Calculated properties

| crystal | space group | system | functional | remark | result | experimental value |
|---|---|---|---|---|---|---|
| Sn3TeSe5 | P31m | - | PBEsol | - | formation energy per atom -0.30 eV/atom | - |
| SnTi2Pb3O9 | Pm | - | PBE | - | volume 14.6 Å3/atom | - |
| Nb2CO | P-6m2 | at 15 GPa | PET-MAD-S 1.6 (machine-learned potential) | - | volume 10.7 Å3/atom | - |
| alpha-MgSO4 | - | +0.8% uniaxial strain along [010] | PET-OMat-S (machine-learned potential) | - | volume 11.6 Å3/atom | unstrained MgSO4 (Cmcm): volume = 10.96 Å³/atom (4 K, diffraction) |
| SnPbCs2I6 | P4/m | at 2 GPa | SevenNet-l3i5 (machine-learned potential) | - | volume 44.6 Å3/atom | - |
| NbWMo | P3m1 | -3% biaxial strain in the (0001) plane, other dimensions held | PBEsol | doubtful: the average over energy may be far from the value at the Fermi level itself, and can even change the other way | near-Fermi-level density of states (DOS, window half-width ≈ 0.2 eV) 0.468 states/eV per atom | - |
| Cr2NaS4 | P2/m | - | PBEsol | - | volume 19.2 Å3/atom | - |
| Sn2Zr | Fddd | - | rSCAN | doubtful: it includes the strain energy of another functional's geometry | formation energy per atom -0.43 eV/atom | - |
| Pt2Rh | P-3m1 | +2.25% biaxial strain in the (0001) plane | CHGNet 0.3.0 (machine-learned potential) | - | frequency of the lowest Γ-point optical mode (negative values denote imaginary frequencies) 46.16 cm-1 | - |
| Pb3C2Ge | Imm2 | - | PET-OMat-S (machine-learned potential) | without LO-TO splitting | top zone-centre optical mode 447 cm-1 | - |
| Cu5Ni5La2 | Amm2 | -3% biaxial strain in the (001) plane | PET-OMat-S (machine-learned potential) | - | volume 14.4 Å3/atom | - |
| SnSiO4 | F-43m | - | rSCAN | - | computed band gap Eg 3.68 eV | - |
| AsTe2I | Pmma | on the lattice of AuTe2I | PBEsol | - | near-Fermi-level density of states (DOS, window half-width ≈ 0.2 eV) 0.586 states/eV per atom | - |
| Nb | Fm-3m | - | rSCAN | - | volume 18.6 Å3/atom | Nb (Im-3m): volume = 18.07 Å³/atom (diffraction) |
| InSc4N5 | R-3m | +1.5% biaxial strain in the (0001) plane | PBEsol | - | E_strained − E_unstrained 7.152 meV/atom; average in-plane stress (σxx + σyy)/2 (tensile > 0) 6.728 GPa | - |
| tetragonal LaOCl | - | -3% biaxial strain in the (001) plane | PBE | - | E_strained − E_unstrained 13.72 meV/atom; average in-plane stress (σxx + σyy)/2 (tensile > 0) -3.677 GPa | - |
| GaLiCs2Cl6 | R-3m | on the lattice of Cs2LiScCl6 | PBEsol | - | me* 0.75 m0 | - |
| cubic PbTiO3 | Pm-3m | - | PBEsol | - | Hill shear modulus 98.77 GPa; Young's modulus (Voigt–Reuss–Hill average) 252.6 GPa; C11 318.1 GPa; C12 126.0 GPa; C44 100.6 GPa | C11 = 234 GPa (cubic paraelectric, 783 K), C44 = 62 GPa (cubic paraelectric, 783 K); PbTiO3 (P4mm): Young's modulus = 81 GPa (298 K) |
| ZnWO3 | R-3c | +1% uniaxial strain along [11-20] | PBE | - | computed band gap Eg 0.00 eV | - |
| Mn5SrBa4O15 | P4/mmm | - | PBE+U | - | volume 12.6 Å3/atom | - |
| Pb8S3Se5 | C2/m | - | PBE | doubtful | me* 0.14 m0 | - |
| NiPtIr2Si4 | Amm2 | - | PBEsol | - | volume 13.1 Å3/atom | - |
| NbSiC2 | P63mc | -2.4% uniaxial strain along [11-20] | PBE | - | lattice parameter a 3.217 Å; c 11.12 Å; theoretical density 4.904 g/cm³; average nearest-neighbor distance 1.954 Å; d_min(Si–first shell) 1.906 Å; distance from Si to its farthest first-shell neighbor 1.958 Å | - |
| ZrSSe | P3m1 | on the lattice of SnSSe | PBE+D3(BJ) | - | bulk modulus B0 31 GPa | - |